First-principles data

DFT (PBEsol) gives InCuSnS3 in P21/m a lowest zone-center optical phonon frequency (negative if imaginary) of 25.99 1/cm.
DFT (PBEsol) predicts that Tl3Bi3Se2STe3 in Cm (remark: doubtful: the gap is so narrow that the bands may be inverted) has a hole effective mass (harmonic mean over directions) of 0.116 mₑ.
DFT (PBEsol) predicts that wurtzite InAs (uniaxially strained by +0.8% along [0001]) (remark: without LO-TO splitting) has a highest phonon wavenumber at q = 0 (without LO–TO splitting) of 210 1/cm. As measured, InAs (P63mc) has a highest zone-centre phonon of 217.2 cm⁻¹ (nanostructure, 78 K, Raman scattering).
DFT (r2SCAN) gives Ba4AsBiO in I4mm an effective mass of electrons of 0.25 mₑ.
PBEsol+D3 gives LiCa2NSe in P4/mmm an E_form of -1.50 eV atom⁻¹.
hybrid DFT (HSE06) predicts that Ni4PdSc in F-43m has an average DOS within approximately ±0.2 eV of the Fermi level of 0.752 states/eV per atom, an isotropic shear modulus μ (Hill approximation) of 82.69 GPa, an E_Hill of 214.0 GPa, an elastic tensor component C11 of 273.8 GPa, an elastic tensor component C12 of 123.0 GPa and an elastic tensor component C44 of 87.96 GPa.
DFT (PBEsol) gives B2Al2NAsP2 in C2 a polycrystalline shear wave velocity of 4.859 km s⁻¹ and an elastic Debye temperature θD of 673.0 K.
r2SCAN+D3(BJ) predicts that AgI in P-3m1 has a volume per atom of 32.1 Å³ per atom. When AgI (P6mm) is measured, the volume is 34.45 Å³/atom (diffraction).
GFN1-xTB (tight binding) predicts that Al2Ga2SbAs3 in Pmm2 (-0.75% biaxial strain in the (001) plane) has an E_strained − E_unstrained of 0.651 meV per atom and a half-trace of the in-plane stress tensor (compression negative) of -0.581 GPa.
HSE06+D3(BJ) gives Al5N4 in R-3m an average DOS within approximately ±0.2 eV of the Fermi level of 0.037 states/eV per atom.
PET-OMAD-S (machine-learned potential) gives Zn2Cd2STe3 in P3m1 a lowest zone-center optical phonon frequency (negative if imaginary) of 25.20 1/cm.
DFT (r2SCAN) predicts that Ti2ZnSn in I-4m2 has an electrical resistivity at 300 K of 55.1 micro-ohm cm.
hybrid DFT (HSE06) gives LaFrO2 in P63/mmc a lowest zone-center optical phonon frequency (negative if imaginary) of 30.00 1/cm.
BEEF-vdW gives HgZn2CdSeTe3 in Cm a lowest zone-center optical phonon frequency (negative if imaginary) of 20.37 1/cm.
rVV10 predicts that GaTlSSe in P63mc (+1.2% biaxial strain parallel to (0001)) has a cell parameter a of 3.969 Å, a c lattice constant of 16.11 Å, a D_calc of 5.820 g/cc, a mean nearest-neighbour distance of 2.590 Å, a min. Tl–1NN distance of 2.690 Å and a largest Tl–ligand distance in the first coordination shell of 2.730 Å.
DFT (PBEsol) predicts that AlNi6Zr in P4/mmm (external pressure of 16 GPa) has a volume per atom of 11.0 Å³ per atom.
DFT (r2SCAN) predicts that NaK3O2 in P-4m2 has an effective mass of electrons of 0.41 mₑ.
DFT (PBEsol) predicts that Al5NAs4 in R3m has an E_form of -0.38 eV atom⁻¹.
PET-OMAD-S (machine-learned potential) gives MgS2 in Pnnm a lowest zone-center optical phonon frequency (negative if imaginary) of 79.99 1/cm, an average κL at 300 K of 8.871 W/(m·K) and an average lattice thermal conductivity of the isotopically pure crystal at 300 K of 9.012 W/(m·K).
DFT (r2SCAN) predicts that ScErO2 in R-3m has an average DOS within approximately ±0.2 eV of the Fermi level of 1.335 states/eV per atom, an average Fermi velocity of 0.815 10⁵ m/s, a DOS spin polarization near EF of -87.89 % and a largest on-site spin moment of 2.750 μ_B.
DFT (r2SCAN) predicts that Ga2CdZr in P4/mmm has an E_form of -0.42 eV atom⁻¹.
hybrid DFT (HSE06) gives HfFeNiSi2 in I-4m2 (remark: without LO-TO splitting) a highest phonon wavenumber at q = 0 (without LO–TO splitting) of 536 1/cm.
MACE-MPA-0 (machine-learned potential) gives Sc2TeS in P63/mmc (-2.4% biaxial strain parallel to (0001)) a volume per atom of 20.6 Å³ per atom.
DFT (PBEsol) predicts that PdCoSi in F-43m has an E_form of -0.41 eV atom⁻¹.